Computed values

When orthorhombic ordered Al0.6In0.4N [Immm] (on the lattice of Sc3In2N5) is calculated with PBEsol (remark: without LO-TO splitting), the top zone-centre optical mode is 600 cm-1.
We ran BEEF-vdW on cubic Cu3AsSe4 [P-43m] and found that its E_f is -0.14 eV/atom. As measured, Cu3AsSe4 (I-42m) has a formation enthalpy of -146.3 kJ/mol (powder, 298 K, EMF).
We ran HSE06 on monoclinic NaO2I [C2/c] and found that its calculated band gap is 2.03 eV.
When Cr2TaNbC4 [Imma] (Imma order with 62% unlike pairs) is calculated with PET-OMat-S (machine-learned potential) (remark: not the ground state), the transverse wave speed cT in a polycrystalline solid is 4.046 km s⁻¹ and the θD from elastic constants is 615.6 K.
We ran PBEsol on Ni3In2 [P-3m1] and found that its theoretical density is 8.838 g/cm³, its average nearest-neighbor distance ⟨dNN⟩ is 2.488 Å, its a-axis lattice constant is 4.079 Å, its c is 5.290 Å and its mean distance between the Ni site and its first-shell neighbors is 2.583 Å.
When HfTi2C2 [P3m1] (at 2.5 GPa) is calculated with WC, the DOS within ~0.2 eV of EF is 0.388 states/eV per atom.
We ran AM05 on Y2C electride [R-3m] (+1.8% shear strain between [0001] and [11-20]) and found that its DOS within ~0.2 eV of EF is 0.925 states/eV per atom, its mean Fermi speed is 2.290 10⁵ m/s, its E_strained − E_unstrained is 0.254 meV/atom and its τ_shear is 0.217 GPa.
When monoclinic Pt3Se4Te2 [Cm] (at 6 GPa) is calculated with rMS-RPBEl, the DOS within ~0.2 eV of EF is 0.314 states/eV per atom.
When rhombohedral In2PbFeCl6 [R-3] is calculated with PBEsol, the DOS within ~0.2 eV of EF is 0.763 states/eV per atom, the degree of spin polarisation around EF is -100 % and the maximum local spin moment is 3.413 μ_B.
We ran HSE06+D3(BJ) on SbBN2 [P21/m] (remark: doubtful: it includes the strain energy of another functional's geometry) and found that its E_f is 0.50 eV/atom.
We ran PBEsol+U on rhombohedral Ag2MnSeO6 [R3] (spins 120° spiral) and found that its magnetic moment is 0.00 μB per atom.
When tetragonal RhPdP [P4/nmm] is calculated with SCAN+rVV10, the mean atomic volume is 14.1 Å³/atom.
When Pd5SnTe2 [I4/mmm] (+2% biaxial strain in the (001) plane) is calculated with r2SCAN+D3(BJ), the a-axis lattice constant is 4.092 Å, the c is 19.08 Å, the theoretical density is 9.415 g/cm³, the average nearest-neighbor distance ⟨dNN⟩ is 2.683 Å, the distance from tin to the closest atom in its first coordination shell is 2.804 Å and the longest Sn bond length in the first coordination shell is 2.894 Å.
When triclinic C20H16Br4FeS8Se8 [P-1] (+0.5% uniaxial strain along [010]) is calculated with SOGGA, the magnetic moment is 0.08 μB per atom.
When Co2NiAl [Fm-3m] (-0.8% uniaxial strain along [111]) is calculated with PBEsol, the element-resolved orbital moment for the most magnetic element is 0.032 μ_B, the E_strained − E_unstrained is 0.975 meV/atom and the σ (uniaxial, tension positive) is -3.301 GPa.
When trigonal Sr3Mg2Ag2Bi4 [P-3m1] is calculated with rSCAN, the E_f is -0.71 eV/atom.
We ran r2SCAN on GeSi2 [P-3m1] and found that its mean atomic volume is 20.9 Å³/atom.
We ran PBEsol on Pb3Cd2S5 [I4/mmm] (-1.5% biaxial strain in the (100) plane) (remark: doubtful: the gap is so narrow that the bands may be inverted) and found that its reciprocal of the direction-averaged inverse hole effective mass is 0.215 m_e.
When GeSb6S10 [R-3m] (+1.5% biaxial strain in the (0001) plane) is calculated with HSE06, the calculated band gap is 0.76 eV.
When orthorhombic ordered Mg0.5Hg0.5Te [Pmn21] (+0.75% uniaxial strain along [010]) is calculated with rSCAN, the mean atomic volume is 34.8 Å³/atom.
When Mg4Ta2O9 [P3c1] is calculated with HSE06@PBE, the calculated Eg (direct) is 6.295 eV.
When rhombohedral KTlBr2 [R-3m] is calculated with LDA, the mean atomic volume is 32.8 Å³/atom.
When CaPb2Nb3O9 [P-3m1] is calculated with mBEEF, the calculated band gap is 0.00 eV.
We ran RS-DDH on tetragonal Sr2AlTaO6 [P4/mmm] (started as P4/mmm (form 1)) and found that its calculated band gap is 4.74 eV.